Calculated properties

trigonal Ta$_4$Ba$_5$O$_{15}$ [P$\bar{3}$m1]
functional: HSE06 hybrid DFT
theoretical widest gap near the Fermi level: 4.564 eV
theoretical gap between filled and empty levels: 4.564 eV
experiment: band gap = 3.98 eV (powder, UV-vis diffuse reflectance)

trigonal Ru$_3$HfSc$_2$ [P$\bar{3}$m1], neutral antisite Ru on the Hf sublattice, 36-atom cell, from the pure elements
functional: r2SCAN meta-GGA
formation energy: 2.42 eV

orthorhombic Mg$_5$Sb [Cmmm], substitutional Li impurity at the Mg site (site 2 of 3), 1 in 30
functional: DFT (PBEsol)
substitution energy: -0.34 eV

La2Ni4AuSb3 [P-4m2], Hg substituting for Au, 1 in 4
functional: HSE06 hybrid DFT
density of states within about 0.4 eV of the Fermi level: 0.354 states/eV per atom

GaTi$_2$Ge$_3$, (010)-cut slab, about 11 Å thick (on the ordered crystal's own axes), with Nb for the outermost Ti
functional: DFT (PBEsol)
work function: 4.58 eV

orthorhombic CuLaBaS$_3$ [Pnma], substitutional Zn impurity at the Cu site, 1 in 8
functional: r2SCAN meta-GGA
substitution energy: 0.39 eV

MgZn5O6 [P-4m2], neutral H interstitial, 48-atom cell
functional: DFT (PBEsol)
theoretical widest gap near the Fermi level: 0.875 eV
theoretical gap between filled and empty levels: 0.000 eV

rhombohedral Au$_2$PdMg$_4$ [R$\bar{3}$m]
functional: PET-OMAD-S (machine-learned potential)
remark: without LO-TO splitting
highest zone-center phonon: 280 cm-1

tetragonal AuSr$_8$P$_5$ [I$\bar{4}$], substitutional O impurity at the P site (site 2 of 2), 1 in 10
functional: DFT (PBEsol)
remark: doubtful: the moment doesn't fit the electron count, so bands are partly filled on this k-mesh
net spin moment of the cell: 0.835 μB
largest spin moment on one atom: 0.091 μB

Mg3Au2Zn4 [C2/m]
functional: HSE06 hybrid DFT
theoretical band gap: 0.00 eV

monoclinic Ga$_2$Mn$_2$Sc$_2$C [C2/m], (010) face, 8.2 Å film
functional: r2SCAN meta-GGA
remark: doubtful: the cells may be in different spin or electronic states, so their differences needn't come from the stated change
work function: 3.63 eV

tetragonal ordered In$_{0.5}$Ga$_{0.5}$As [I$\bar{4}$2d], (110) face, 8.3 Å film
functional: HSE06 hybrid DFT
electron affinity: 3.68 eV

Au2InAl3 [P-4m2], neutral Au-on-In antisite, 24-atom cell, from the pure elements
functional: rev-vdW-DF2
remark: doubtful: it includes the strain energy of another functional's geometry
formation energy: 0.11 eV

W2MoCo3 [Pmm2], neutral Mo-on-W antisite (next to 9 Co, 1 Mo and 2 W), 36-atom cell
functional: DFT (PBEsol)
density of states within about 0.4 eV of the Fermi level: 1.180 states/eV per atom

monoclinic SnAg$_4$Pd [C2/m]
functional: DFT (PBEsol)
volume: 17.1 Å³/atom

tetragonal Rh$_3$MnTi$_4$ [P4/mmm], substitutional Ir impurity at the Rh site (next to 1 Mn, 5 Rh and 8 Ti), 1 in 12
functional: MS1
remark: doubtful: the cells may differ in a second way, such as a distortion that only some of them made, so their differences needn't come from the stated change
density of states within about 0.4 eV of the Fermi level: 0.711 states/eV per atom

La2Ni3IrGe4 [P4mm], neutral Ni vacancy (4-fold site), 30-atom cell, from the pure elements
functional: r2SCAN meta-GGA
formation energy: 0.78 eV

tetragonal NiRu$_4$V$_3$ [I4/mmm], (100) face, 6.3 Å film
functional: r²SCAN+rVV10
work function: 4.98 eV

orthorhombic HfPTe [Immm]
functional: DFT (PBEsol)
lowest optical phonon at the zone centre (negative if imaginary): 88.51 cm⁻¹

MgAgAs-type PtTiGe, substitutional Y impurity at the Pt site, 1 in 8
functional: WC
remark: doubtful: it includes the strain energy of another functional's geometry
substitution energy: 6.15 eV

BiMg$_5$, (10$\bar{1}$0)-cut slab, about 8 Å thick ({11-20} on the underlying hexagonal axes), with Cd for the outermost Mg
functional: r2SCAN meta-GGA
density of states within about 0.2 eV of the Fermi level: 0.371 states/eV per atom

monoclinic Sc$_3$NO$_3$ [P2$_1$/m], (010) face, 4.7 Å film
functional: MACE-MPA-0 (machine-learned potential)
surface energy: 1.66 J/m2

LaYInGa [P4mm], (110) surface, 10.4 Å film
functional: HSE06 hybrid DFT
work function: 3.21 eV

trigonal CdPb$_2$STe$_2$ [P$\bar{3}$m1], (11$\bar{2}$0) face, 13.0 Å film
functional: PET-MAD-S 1.6 (machine-learned potential)
remark: doubtful: the cells may differ in a second way, such as a distortion that only some of them made, so their differences needn't come from the stated change
surface energy: 0.19 J/m2

Rb2CaZn2Se3S [Cm]
functional: r2SCAN meta-GGA
volume: 27.5 Å³/atom

hexagonal Ni$_6$HfSi$_6$ [P6/mmm]
functional: DFT (PBEsol)
density of states within about 0.4 eV of the Fermi level: 0.539 states/eV per atom
shear modulus (Hill average): 95.05 GPa
Young's modulus (Hill average): 245.9 GPa
elastic constant C11: 290.0 GPa
elastic constant C12: 144.5 GPa
elastic constant C13: 118.4 GPa

cubic VNb$_3$ [Fm$\bar{3}$m], neutral missing Nb atom (next to 4 Nb and 4 V), 32-atom cell
functional: DFT-LDA
density of states within about 0.4 eV of the Fermi level: 1.417 states/eV per atom

orthorhombic PdLaAs [Cmcm]
functional: SevenNet-0 (machine-learned potential)
elastic constant C44: 21.47 GPa
Poisson's ratio (Hill average): 0.380
longitudinal speed of sound in a polycrystal: 3.903 km/s
transverse speed of sound in a polycrystal: 1.719 km/s
elastic Debye temperature: 204.0 K

orthorhombic RhYMg [Pnma]
functional: DFT (PBEsol)
theoretical band gap: 0.00 eV

tetragonal Ga$_2$ZnV [I$\bar{4}$m2]
functional: PET-OMat-S (machine-learned potential)
elastic constant C44: 71.14 GPa
Poisson's ratio (Hill average): 0.235
longitudinal speed of sound in a polycrystal: 5.205 km/s
transverse speed of sound in a polycrystal: 3.063 km/s
elastic Debye temperature: 412.1 K

tetragonal RhRu$_2$Ta [P4/mmm], neutral antisite Ru on the Rh sublattice, 32-atom cell
functional: r2SCAN meta-GGA
mean outward shift of the defect site's first shell of neighbours: -0.002 Å
largest shift of a host atom: 0.006 Å

double perovskite La$_2$MgGeO$_6$, substitutional Ir impurity at the Mg site, 1 in 4
functional: r²SCAN+D3(BJ)-ATM
substitution energy: 8.23 eV